Calculations on Na3VH6 in R-3 with LDA yield a N(E) within ~0.2 eV of E_F of 0.701 states/eV per atom, a spin polarization near the Fermi level of 100 % and a largest atomic spin magnetic moment of 1.665 Bohr magnetons. Calculations on LiNbO3-type ZnTiO3 (-4.5% uniaxial strain along [0001]) with r²SCAN yield an average strain perpendicular to the loading direction of 1.134 %. With vdW-DF-cx+U, we obtain for EuSn2 in P-3m1 a net spin moment of 2.34 μB per atom. Calculations on Y3TaO7 in Cmcm with r2SCAN+D3(BJ) (remark: doubtful: it includes the strain energy of another functional's geometry) yield an enthalpy of formation of -3.76 eV/atom. With r2SCAN+rVV10, we obtain for In2ZrCl6 in P-3m1 a volume of 27.1 Å^3/atom. Calculations on Ga2Al3O8 in C2/m with PBEsol yield a Θ_D (elastic) of 654.1 K. Calculations on Ta5W in Cmmm with HSE06 yield a N(E) within ~0.2 eV of E_F of 0.877 states/eV per atom. Experiment gives SrS2 (C2/c) a band gap of 2.47 eV (nanostructure, diffuse reflectance). Calculations on SrS2 in Immm with LC-ωPBE yield a calculated energy gap of 6.92 eV.